Calculated properties

PBEsol run on Zr3MgN4 in Pm-3m, cubic finished: heat of formation = -1.8 eV/atom
EAM (force field) run on Cu5Ag3 in P2/m, monoclinic, +1.5% biaxial strain in the (001) plane finished: strain-induced change in total energy = 0.488 meV/atom, half-trace of the in-plane stress tensor (compression negative) = 0.331 GPa
LDA run on naphthalene (C10H8) finished: calculated E_gap = 2.9 eV; vs measured: band gap 5.0 eV (lower end of the quoted range of measured gaps)
PET-MAD-S 1.6 (machine-learned potential) run on BiPtSe in Pmn21, orthorhombic, +0.75% shear strain between [001] and [100] finished: strain-induced change in total energy = 0.098 meV/atom, stress in shear = 0.185 GPa
PET-OMat-S (machine-learned potential) run on Al5CoMn4 in P4/mmm, tetragonal finished: heat of formation = -0.4 eV/atom
GW (G0W0@r2SCAN) run on ordered Sn0.5Si2.5N4 in Pm, monoclinic, +6.75% shear strain between [010] and [001] finished: calculated smallest direct gap = 5.235 eV, median photon energy hν for optical transitions = 11.55 eV
PET-OMat-S+D3(BJ) (machine-learned potential) run on C3H12AlN in R3m, rhombohedral (remark: doubtful: it relaxed to a cell whose proportions differ from the given one's by over 8%) finished: mean atomic volume = 9 Å³ per atom
HSE06+BSE run on B5AlN4P2 in R3 finished: optical reflectance for 589 nm light = 21.14 %, n at 589 nm = 2.702
r2SCAN+SOC run on Zn2InSb2 in I4/mmm, +2.4% biaxial strain in the (110) plane, other dimensions held finished: average DOS within approximately ±0.2 eV of the Fermi level = 0.301 states/eV per atom, strain-induced change in total energy = 5.039 meV/atom, half-trace of the in-plane stress tensor (compression negative) = 1.295 GPa
HSE06+D3 run on Sc2Te2ClBr in Cm, monoclinic finished: average Sc-site bond length (first coordination sphere) = 2.499 Å
HSEsol run on PbSrSi in Pnma, orthorhombic finished: calculated E_gap = 0.0 eV
r2SCAN run on PtLiRbF6 in P312, trigonal finished: mean atomic volume = 16 Å³ per atom